* LiSnBi (space group F-43m): DFT (PBEsol) cell volume per atom 30.8 Å^3/atom
* TaIr₃O₈ (space group Cmmm, no. 65), -1.5% axial strain in the [001] direction: DFT (PBE) (remark: doubtful: the average over energy may be far from the value at the Fermi level itself, and can even change the other way) N(E) within ~0.4 eV of E_F 0.348 states/eV per atom
* Hf₂TeSeS₂, ultrathin sheet, biaxially strained in plane by +1%: HSE06@PBE calculated bandgap 1.56 eV
* buetschliite (K₂CaC₂O₆), -1% biaxial strain parallel to (101̄0): MACE-MPA-0 (machine-learned potential) cell volume per atom 14.4 Å^3/atom; vs observed: unstrained K2CaC2O6 (R-3m): volume 13.83 Å³/atom (diffraction)
* disodium oxide (Na₂O) (space group Fm3̄m, no. 225), -1.2% axial strain in the [111] direction: DFT (PBE) ε_s 7.5; vs observed: unstrained Na2O (Fm-3m): static permittivity 15 (at 450 MHz)
* WTeO₆, ultrathin sheet: hybrid DFT (HSE06) (remark: doubtful: this k-mesh is coarse for a metal) workfunction 9.75 eV
* MnFePtCo (space group Pmmm, no. 47): PET-OMat-S (machine-learned potential) cell volume per atom 11.5 Å^3/atom
* ZrTi₂O (space group Cmmm, no. 65): DFT (PBE) unit-cell edge length a 4.931 Å, b-axis length 8.114 Å, c-axis length 6.069 Å, density 5.552 g/cm3, average nearest-neighbor distance 2.245 Å, shortest bond length from Ti to its first coordination sphere 2.092 Å; vs observed: a = 4.838, b = 8.147, c = 6.107 Å (diffraction, on the paper's own axes)
* SnSiC₂ (space group P4̄m2, no. 115), -1.5% biaxial strain parallel to (110): HSE06@PBE calculated bandgap 1.80 eV
* V3Co2NiSi3 (space group P3m1): MACE-MPA-0 (machine-learned potential) second-order elastic constant C44 55.54 GPa, Hill-averaged Poisson ratio 0.334, longitudinal sound speed in the polycrystalline material 6.120 km/s, polycrystalline shear wave velocity 3.057 km/s, Debye temperature Θ_D from the average sound velocity 427.3 K
* LiBiSn2O6 (space group R3): HSE06@PBE calculated smallest valence-to-conduction band gap at the same k-point 4.221 eV
* InGaSe₂ (space group I4/mcm, no. 140): PBE+rVV10L calculated bandgap 0.00 eV
* W₃ReS₂Se₆ (space group Pm, no. 6): GFN1-xTB (tight binding) min. optical phonon freq. at Γ (imag. as negative) 20.61 cm^-1
* GeSSe (space group P3m1, no. 156): DFT (LDA) cell volume per atom 20.1 Å^3/atom
* Fe₃Co₂Pd (space group P3̄m1, no. 164): DFT (PBEsol) magnetization M 2.02 μ_B/atom
* CaPt₂Cd (space group Fm3̄m, no. 225): PET-OMat-S (machine-learned potential) ΔH_f -0.53 eV per atom
* In₅Sb₄As (space group R3m, no. 160): PET-MAD-S 1.6 (machine-learned potential) incompressibility 46 GPa
* SnC (space group F-43m), on the lattice of TiC: hybrid DFT (HSE06) calculated bandgap 2.02 eV
* tungsten sulfoselenide (WSeS), ultrathin sheet: SCAN (remark: doubtful) E_vac − E_CBM 3.70 eV
* K2HgTiTe4 (space group I-42m), -4.5% biaxial strain in the (001) plane: hybrid DFT (HSE06) calculated smallest valence-to-conduction band gap at the same k-point 1.881 eV
* CdZnTe₂ (space group R3m, no. 160), -3.6% biaxial strain parallel to (0001): bond-order (force field) min. optical phonon freq. at Γ (imag. as negative) 60.07 cm^-1
* ScNiSn (space group Pnma, no. 62): DFT (PBE) maximum local spin moment 0.000 μ_B
* rhombohedral LaAlO3 (space group R-3c): DFT (PBEsol) cell volume per atom 10.8 Å^3/atom; vs observed: volume 10.85 Å³/atom (diffraction)
* indium niobate (InNbO₄) (space group Cmmm, no. 65): DFT (PBE) cell volume per atom 12.7 Å^3/atom; vs observed: InNbO4 (P2/c): volume 11.96 Å³/atom (diffraction)
* hafnium orthosilicate (HfSiO₄) (space group P4̄2₁m, no. 113), under 10 GPa pressure: DFT (r2SCAN) calculated smallest valence-to-conduction band gap at the same k-point 3.725 eV
* FeAs (space group P63/mmc): DFT (r2SCAN) (remark: not the ground state; doubtful) cell volume per atom 15.3 Å^3/atom; vs observed: FeAs (Pnma): volume 13.81 Å³/atom (diffraction)
* Hf2Ti3NbN6 (space group C2/m), -1% biaxial strain in the (001) plane: DFT (PBEsol) N(E) within ~0.4 eV of E_F 0.394 states/eV per atom, energy difference ΔE with respect to the unstrained lattice 4.411 meV/atom, avg. in-plane stress (+ = tension) -6.752 GPa
* Mg₅Se₂Te₃ (space group C2/m, no. 12), +2.25% shear deformation between [100] and [010]: PET-MAD-S 1.6 (machine-learned potential) energy difference ΔE with respect to the unstrained lattice 1.216 meV/atom, τ_shear 0.747 GPa
* CdSnO₂ (space group P4mm, no. 99): DFT (r2SCAN) cell volume per atom 17.3 Å^3/atom
* MgZn₃O₄ (space group Pmm2, no. 25), -1% biaxial strain parallel to (001): PET-OMat-S (machine-learned potential) (remark: without LO-TO splitting) highest-frequency Γ mode without LO–TO splitting 537 cm^-1
* In₃GaSe₃S (space group P3m1, no. 156): DFT (PBE) direction-averaged hole mass m_h (harmonic mean) 0.156 m_e
* Ga2SeS (space group P-3m1): PBE+D3(BJ) min. optical phonon freq. at Γ (imag. as negative) 20.44 cm^-1